Calculated properties

compound; space group; case; measured; theory; remark; result
Mn2CoS2O4; Cm; +0.8% uniaxial strain along [010]; -; r²SCAN+rVV10; -; "cell parameter a 15.33 Å; b lattice parameter 2.910 Å; unit-cell parameter c 5.229 Å; mass per unit volume 4.228 g cm⁻³; ⟨d_NN⟩ 1.975 Å; minimum first-shell distance around Co 1.888 Å"
tetragonal Cs₂GeI₄; I4/mmm, No. 139; -; -; PBEsol; -; "cell parameter a 5.796 Å; unit-cell parameter c 18.88 Å; mass per unit volume 4.430 g cm⁻³; ⟨d_NN⟩ 3.181 Å"
rhombohedral ZnAl₂SnO₆; R3, No. 146; R3 site ordering, fraction of unlike pairs = 46%; -; HSE06; -; "cell parameter a 4.987 Å; unit-cell parameter c 13.72 Å; mass per unit volume 5.631 g cm⁻³; ⟨d_NN⟩ 1.903 Å"
monoclinic Hf₂WAl₂Ga; C2/m, No. 12; -; -; r2SCAN; -; "cell parameter a 9.043 Å; b lattice parameter 5.253 Å; unit-cell parameter c 5.297 Å; mass per unit volume 10.66 g cm⁻³; ⟨d_NN⟩ 2.768 Å; conventional-cell β 124.7 degrees"
C18H22Al2O4Se2; P-1; -; a = 7.582, b = 7.859, c = 9.786 Å (single crystal, 163 K, single-crystal X-ray diffraction, on the paper's own axes); HSE06+D3; -; "cell parameter a 7.184 Å; b lattice parameter 8.133 Å; unit-cell parameter c 9.796 Å; mass per unit volume 1.600 g cm⁻³; ⟨d_NN⟩ 1.185 Å; minimum first-shell distance around Se 1.900 Å"
orthorhombic InGaNAs; Pmm2, No. 25; -; -; r2SCAN; -; "cell parameter a 3.704 Å; b lattice parameter 3.787 Å; unit-cell parameter c 16.12 Å; mass per unit volume 6.027 g cm⁻³; ⟨d_NN⟩ 2.215 Å"
magnesium aluminium oxide spinel; -; +0.75% strain applied along the [111] axis; unstrained MgAl2O4 (spinel, Fd-3m): a = 8.086 Å, density = 3.6 g/cm³ (296 K); HSE06; -; "cell parameter a 8.091 Å; mass per unit volume 3.568 g cm⁻³; ⟨d_NN⟩ 1.921 Å; minimum first-shell distance around Al 1.915 Å; maximum distance from Al to its first-shell neighbors 1.921 Å; average lateral strain -0.145 %"
tetragonal NbMoCr₂N₂; P4mm, No. 99; -; -; r2SCAN; -; "cell parameter a 2.982 Å; unit-cell parameter c 7.306 Å; mass per unit volume 8.199 g cm⁻³; ⟨d_NN⟩ 2.056 Å; minimum first-shell distance around N 1.975 Å; maximum distance from N to its first-shell neighbors 2.311 Å"
tetragonal LaAu₆Si₂; P4/mmm, No. 123; under biaxial strain of +1.6% in the (001) plane; -; r2SCAN; -; "cell parameter a 4.514 Å; unit-cell parameter c 8.349 Å; mass per unit volume 13.44 g cm⁻³; ⟨d_NN⟩ 2.666 Å; minimum first-shell distance around La 3.245 Å; maximum distance from La to its first-shell neighbors 3.414 Å"
ZnGe2O5; C2/c; -; -; r2SCAN; -; "cell parameter a 7.229 Å; b lattice parameter 8.133 Å; unit-cell parameter c 7.081 Å; mass per unit volume 5.322 g cm⁻³; ⟨d_NN⟩ 1.801 Å; conventional-cell β 119.4 degrees"
monoclinic C₄H₁₀N₂S₄; P2₁/c, No. 14; -; -; r²SCAN+D3(BJ); -; "cell parameter a 4.069 Å; b lattice parameter 9.300 Å; unit-cell parameter c 12.94 Å; mass per unit volume 1.457 g cm⁻³; ⟨d_NN⟩ 1.218 Å; conventional-cell β 93.78 degrees"
CrNi2Al; Pm-3m; -; -; PBEsol; not the ground state; "cell parameter a 5.715 Å; mass per unit volume 6.987 g cm⁻³; ⟨d_NN⟩ 2.458 Å"
monoclinic C₂₂H₁₇N; C2, No. 5; under 4 GPa; -; HSE06+D3; -; "cell parameter a 10.33 Å; b lattice parameter 11.12 Å; unit-cell parameter c 5.592 Å; mass per unit volume 1.534 g cm⁻³; ⟨d_NN⟩ 1.123 Å; minimum first-shell distance around H 1.074 Å"
orthorhombic MgTi₂O₄; Cmcm, No. 63; under biaxial strain of -1.5% in the (001) plane; unstrained MgTi2O4 (spinel, Fd-3m): density = 4.05 g/cm³ (pycnometry); r2SCAN; -; "cell parameter a 2.835 Å; b lattice parameter 9.438 Å; unit-cell parameter c 10.02 Å; mass per unit volume 4.558 g cm⁻³; ⟨d_NN⟩ 2.017 Å; minimum first-shell distance around Mg 2.044 Å"
monoclinic Mn₁₆AlGe₁₂; Cm, No. 8; -; -; PBE; -; "cell parameter a 8.776 Å; b lattice parameter 12.29 Å; unit-cell parameter c 8.384 Å; conventional-cell β 118.0 degrees"
monoclinic Pr₂Cr₁₂P₇; Pm, No. 6; -; -; PBE; -; "cell parameter a 9.531 Å; b lattice parameter 3.704 Å; unit-cell parameter c 9.543 Å; conventional-cell β 119.8 degrees"
Sr8AuN4; R-3m; -; -; r2SCAN; -; "cell parameter a 7.717 Å; unit-cell parameter c 21.65 Å; mass per unit volume 4.256 g cm⁻³; ⟨d_NN⟩ 2.652 Å; minimum first-shell distance around Sr 2.605 Å; maximum distance from Sr to its first-shell neighbors 2.613 Å"
MgHg2STe2; Cm; at 0.5 GPa; -; HSE06; -; "cell parameter a 14.70 Å; b lattice parameter 4.462 Å; unit-cell parameter c 6.226 Å; mass per unit volume 6.389 g cm⁻³; ⟨d_NN⟩ 2.603 Å; minimum first-shell distance around Mg 2.423 Å"
trigonal potassium germanium fluoride; -; under biaxial strain of +1.2% in the (0001) plane; unstrained K2GeF6 (P-3m1): a = 5.62, c = 4.65 Å (X-ray diffraction), density = 3.32 g/cm³; PBEsol; -; "cell parameter a 5.696 Å; unit-cell parameter c 4.613 Å; mass per unit volume 3.393 g cm⁻³; ⟨d_NN⟩ 2.053 Å; minimum first-shell distance around F 1.822 Å; maximum distance from F to its first-shell neighbors 1.822 Å"
trigonal Hf₂VS₂Se₄; P3̄m1, No. 164; -; -; r²SCAN+D3(BJ); -; "cell parameter a 3.616 Å; unit-cell parameter c 18.01 Å; mass per unit volume 6.414 g cm⁻³; ⟨d_NN⟩ 2.558 Å; minimum first-shell distance around S 2.524 Å; maximum distance from S to its first-shell neighbors 2.524 Å"
B2 burnt lime; -; under 2 GPa; CaO (cubic, Fm-3m) at ambient pressure: density = 3.4 g/cm³ (293 K); HSE06; -; "cell parameter a 2.898 Å; mass per unit volume 3.824 g cm⁻³; ⟨d_NN⟩ 2.510 Å; minimum first-shell distance around Ca 2.510 Å; maximum distance from Ca to its first-shell neighbors 2.510 Å; (V − V_0)/V_0 -1.631 %"
trigonal La₂Al₂Pb₃Ge; P3m1, No. 156; -0.8% strain applied along the [112̄0] axis; -; PBEsol; -; "cell parameter a 4.852 Å; unit-cell parameter c 10.85 Å; mass per unit volume 7.754 g cm⁻³; ⟨d_NN⟩ 2.935 Å; minimum first-shell distance around Pb 2.802 Å; maximum distance from Pb to its first-shell neighbors 2.868 Å"
orthorhombic SrHfO₃ (strontium hafnium oxide); Cmcm, No. 63; +1% strain applied along the [100] axis; unstrained SrHfO3 (perovskite): density = 7.74 g/cm³ (from unit-cell volume); HSE06; -; "cell parameter a 5.982 Å; b lattice parameter 12.29 Å; unit-cell parameter c 5.723 Å; mass per unit volume 4.959 g cm⁻³; ⟨d_NN⟩ 2.036 Å; minimum first-shell distance around O 1.857 Å"
trigonal Sn₅Ge₃Si₄; P3m1, No. 156; -; -; r2SCAN; -; "cell parameter a 4.183 Å; unit-cell parameter c 21.01 Å; mass per unit volume 4.819 g cm⁻³; ⟨d_NN⟩ 2.522 Å"
rhombohedral SnGeSeTe; R3m, No. 160; -; -; HSE06; -; "cell parameter a 4.198 Å; unit-cell parameter c 21.78 Å; mass per unit volume 5.962 g cm⁻³; ⟨d_NN⟩ 2.831 Å; minimum first-shell distance around Te 2.835 Å; maximum distance from Te to its first-shell neighbors 2.835 Å"
triclinic C₄H₈N₂O₂Se; P1̄, No. 2; under 4.5 GPa; -; HSE06+D3; -; "cell parameter a 5.593 Å; b lattice parameter 6.391 Å; unit-cell parameter c 8.254 Å; mass per unit volume 2.344 g cm⁻³; ⟨d_NN⟩ 1.164 Å; minimum first-shell distance around C 1.070 Å"
M-diniobium pentoxide; -; -; a = 20.44 Å (M, single crystal, single-crystal X-ray diffraction), density = 4.4 g/cm³ (M, X-ray density); HSE06; -; "cell parameter a 20.39 Å; unit-cell parameter c 3.786 Å; mass per unit volume 4.486 g cm⁻³; ⟨d_NN⟩ 1.847 Å; minimum first-shell distance around O 1.759 Å; maximum distance from O to its first-shell neighbors 2.011 Å"
monoclinic ordered Ge₀.₃₇₅Sn₀.₃₇₅Si₀.₂₅; Cm, No. 8; under biaxial strain of +1.5% in the (001) plane; -; HSE06; -; "cell parameter a 8.520 Å; b lattice parameter 8.529 Å; unit-cell parameter c 7.242 Å; mass per unit volume 4.910 g cm⁻³; ⟨d_NN⟩ 2.493 Å; minimum first-shell distance around Si 2.391 Å"
trigonal TiReS₄; P3̄m1, No. 164; under 4 GPa; -; rev-vdW-DF2; -; "cell parameter a 3.229 Å; unit-cell parameter c 22.64 Å; mass per unit volume 5.885 g cm⁻³; ⟨d_NN⟩ 2.396 Å; minimum first-shell distance around Ti 2.387 Å; maximum distance from Ti to its first-shell neighbors 2.418 Å"
trigonal UBi₂O₆; P3̄m1, No. 164; under biaxial strain of +1.5% in the (0001) plane; -; r2SCAN; -; "cell parameter a 3.959 Å; unit-cell parameter c 9.342 Å; mass per unit volume 9.845 g cm⁻³; ⟨d_NN⟩ 2.198 Å; minimum first-shell distance around U 1.974 Å; maximum distance from U to its first-shell neighbors 1.974 Å"
tetragonal MgPt₂Ni; P4/mmm, No. 123; AFM, alternating (001) planes; -; PBEsol; -; "cell parameter a 3.895 Å; unit-cell parameter c 3.662 Å; mass per unit volume 14.14 g cm⁻³; ⟨d_NN⟩ 2.673 Å"
triclinic C₁₉Cr₂Fe₃O₁₉Sb₂; P1̄, No. 2; -; a = 9.105, b = 10.458, c = 16.242 Å (single crystal, 293 K, single-crystal X-ray diffraction, on the paper's own axes); r²SCAN+rVV10; -; "cell parameter a 8.832 Å; b lattice parameter 10.16 Å; unit-cell parameter c 15.71 Å; mass per unit volume 2.537 g cm⁻³; ⟨d_NN⟩ 1.278 Å; minimum first-shell distance around C 1.142 Å"